Crystal & Space group & Case & Theory & Remark & Ionization energy [eV] & lab value \\
\hline
rhombohedral NaN3(10-10) slab & - & film 7.4 angstroms in thickness & DFT (r2SCAN) & - & 3.98 & - \\
TlLiSe2(110) slab & I-42d & film 6.3 angstroms in thickness & DFT-PBEsol & - & 5.68 & - \\
ZrS2I2 & - & Te substituting for S (site 2 of 2) in a sheet, 1 in 12 & r2SCAN+rVV10 & - & 6.11 & - \\
AlSCl & - & nanosheet & DFT-PBEsol & doubtful & 7.74 & - \\
ordered Hg0.4Zn0.6Se(100) slab & Imm2 & film 4.1 angstroms in thickness & HISS & - & 6.46 & - \\
ordered Hf0.25Zr0.75S2 & R-3m & nanosheet, 3-layer & r2SCAN+rVV10 & - & 6.73 & - \\
Sn4HfS9Se & - & nanosheet & optB88-vdW & - & 6.39 & - \\
CoPTe & P213 & (001) surface, 5.8 Å film & WC & - & 4.72 & - \\
wurtzite CdSe(10-10) slab & - & film 11.2 angstroms in thickness & HSE06@PBE & - & 6.24 & CdSe (P63mc): ionisation energy = 6.62 eV (photoemission) \\
CaGeO3 perovskite & Pnma & (001) surface, 10.5 Å film & DFT (r2SCAN) & - & 6.42 & - \\
WCaO4(101) slab & I4_1/a & film 14.2 angstroms in thickness & hybrid DFT (HSE06) & - & 7.27 & - \\
NpSeO5 & - & Sc substituting for Np in a sheet, 1 in 4 & LDA+U & - & 7.73 & - \\
LiInSi2O6 & C2/c & (001) surface, 5.1 Å film & vdW-DF-C09 & - & 6.01 & - \\
La2AuP2O & C2/m & (110) surface, 11.9 Å film & r2SCAN+D3(BJ) & - & 2.91 & - \\
Bi2InS4Cl & C2/m & (010) surface, 7.8 Å film & hybrid DFT (HSE06) & - & 6.86 & - \\
NbSe2Cl2 & P-1 & nanosheet, 2-layer & r2SCAN+D3(BJ) & - & 5.44 & - \\
HfZrSn2S8 & I-4m2 & (100) surface, 8.3 Å film & SCAN+rVV10 & - & 6.30 & - \\
Cu3Nb2O8 & P-1 & (001) surface, 17.3 Å film & r2SCAN+D3(BJ) & not the ground state & 7.54 & - \\
α-VAgO3(001) slab & C2/c & film 7.9 angstroms in thickness & DFT-PBEsol & - & 6.96 & - \\
ThCs2H2S4(110) slab & P-1 & film 9.8 angstroms in thickness & hybrid DFT (HSE06) & - & 5.25 & - \\
ZrBrCl & - & nanosheet & HISS & - & 4.97 & - \\
elpasolite-type AlNaCs2F6(110) slab & - & film 12.1 angstroms in thickness & PBEsol+D3 & - & 6.75 & - \\
MoO2Cl2 & - & sheet & DFT-PBEsol & - & 8.02 & - \\
NbRbCl6(11-20) slab & R-3 & film 4.7 angstroms in thickness & DFT-PBEsol & - & 7.42 & - \\